DFT results

With DD-r2SCANH, we obtain for tantalum pentoxide (Ta2O5) (Cmmm, no. 65) a calculated bandgap of 4.37 eV. When Ta2O5 (Amm2) is measured, the band gap is 4.0 eV (powder, diffuse reflectance).
Calculations on I1 O6 Pt1 Rb1 (P312, no. 149) with WC yield a me* of 1.77 m_0.